crystal & symmetry & system & method & remark & net magnetic moment [μB per atom] & measured \\
\hline
WPt2Ni & P4/mmm, #123 & - & r2SCAN-L & - & 0.43 & - \\
FeCo3Ga4 & P4/mmm & - & LDA & doubtful & 0.18 & - \\
Cd5NiO6 & C2/m, #12 & - & AM05 & - & 0.17 & - \\
Fe3Co4Ge & P4/mmm, #123 & external pressure of 8 GPa & HSE & - & 2.00 & - \\
VPbO2 & R-3m, #166 & - & PBEsol+SOC & - & 0.44 & - \\
MgMn3STe3 & C2, #5 & - & HISS & doubtful & 0.00 & - \\
Sr2MnZnO2S2 & Cm, #8 & - & LDA+U & - & 0.00 & - \\
CeCuGe & P6_3/mmc, #194 & (0001) in-plane biaxial strain of -0.8% & r²SCAN & - & 0.35 & unstrained CeCuGe (P63/mmc): saturation moment per atom = 0.4 μB (powder, 4.2 K, magnetization to 35 T extrapolated to zero field) \\
PdPtNi2 & P4/mmm, #123 & - & HSE & - & 0.75 & - \\
Co6ZnGaGe4 & P6/mmm, #191 & - & LDA & - & 0.06 & - \\
HfAl2Mn3 & P4/mmm, #123 & +5.4% [100]/[001] shear strain & TASK & - & 1.66 & - \\
Fe3Ga2Al & P4/mmm, #123 & - & BEEF-vdW & - & 0.37 & - \\